First-principles data

SCAN+rVV10 gives FeNi3Al4 (P4/mmm, no. 123) ((100)-plane biaxial strain: -2.4%) a density of states within about 0.2 eV of the Fermi level of 0.485 states/eV per atom, an energy relative to the unstrained cell of 7.498 meV/atom and a mean in-plane stress, positive in tension of -5.109 GPa.

vdW-DF3-opt2 gives CaCuZnAl (R3m, no. 160) a density of states within about 0.2 eV of the Fermi level of 0.424 states/eV per atom and a mean Fermi velocity of 6.618 10⁵ m/s.

MS-PBEl gives Cr3Si-type Nb3Si (uniaxially strained by +1% along [110], zero transverse strain) a density of states within about 0.2 eV of the Fermi level of 1.316 states/eV per atom, an energy relative to the unstrained cell of 1.248 meV/atom and a uniaxial stress, positive in tension of 2.803 GPa.

DFT-PBEsol gives GaAl2N2P (I-4m2, no. 119) a density of states within about 0.2 eV of the Fermi level of 0.070 states/eV per atom, a shear modulus (Hill average) of 67.38 GPa, a Young's modulus (Hill average) of 174.5 GPa, an elastic constant C11 of 242.5 GPa, an elastic constant C12 of 64.69 GPa and an elastic constant C13 of 119.1 GPa.

DFT-PBEsol predicts that IrB (P4/nmm) has a density of states within about 0.2 eV of the Fermi level of 0.326 states/eV per atom, a mean Fermi velocity of 5.270 10⁵ m/s, a Drude plasma energy (mean over directions) of 5.156 eV, a Drude plasma energy (in the basal plane) of 5.774 eV, a Drude plasma energy (along c) of 3.616 eV and a resistivity times mean free path, ρλ (mean over directions) of 11.32 10⁻¹⁶ Ω m².

r2SCAN+rVV10 gives CaNi3B (P4mm) a density of states within about 0.2 eV of the Fermi level of 0.490 states/eV per atom.

DFT-HSE06 gives YVB4 (P6/mmm, no. 191) a density of states within about 0.2 eV of the Fermi level of 0.156 states/eV per atom.

DFT-PBEsol gives Hf2BSe (R3m, no. 160) (at the lattice parameters of Hf2CSe) a density of states within about 0.2 eV of the Fermi level of 0.427 states/eV per atom, a mean Fermi velocity of 4.376 10⁵ m/s, a Drude plasma energy (mean over directions) of 3.889 eV, a Drude plasma energy (in the basal plane) of 4.282 eV, a Drude plasma energy (along c) of 2.951 eV and a resistivity times mean free path, ρλ (mean over directions) of 15.15 10⁻¹⁶ Ω m².

vdW-DF-cx gives WInO4 (Cmmm, no. 65) ((001)-plane biaxial strain: +1%) a density of states within about 0.2 eV of the Fermi level of 0.208 states/eV per atom, an energy relative to the unstrained cell of 2.048 meV/atom and a mean in-plane stress, positive in tension of 2.696 GPa.

DFT-r2SCAN gives Zr3CdC (Pm-3m) (on the lattice of Zr3InC) a density of states within about 0.2 eV of the Fermi level of 0.505 states/eV per atom, a Drude plasma energy (mean over directions) of 3.718 eV and a resistivity times mean free path, ρλ (mean over directions) of 16.26 10⁻¹⁶ Ω m².

DFT-HSE06 gives BaAuIn3 (I4mm, no. 107) ((110)-plane biaxial strain: -1%) a density of states within about 0.2 eV of the Fermi level of 0.355 states/eV per atom, an energy relative to the unstrained cell of 1.474 meV/atom and a mean in-plane stress, positive in tension of -0.823 GPa.

OFR2 gives Au (Fm-3m) (+3% uniaxial strain along [001]) a density of states within about 0.2 eV of the Fermi level of 0.282 states/eV per atom, a mean Fermi velocity of 13.60 10⁵ m/s, a Drude plasma energy (mean over directions) of 8.968 eV, a Drude plasma energy (in the basal plane) of 8.969 eV, a Drude plasma energy (along c) of 8.964 eV and a resistivity times mean free path, ρλ (mean over directions) of 8.423 10⁻¹⁶ Ω m². In the lab, unstrained Au (Fm-3m) shows a plasma energy of 9.03 eV (Drude fit by eye to infrared optical constants), a plasma energy of 9 eV and a plasma energy of 8.89 eV (Drude fit to optical data).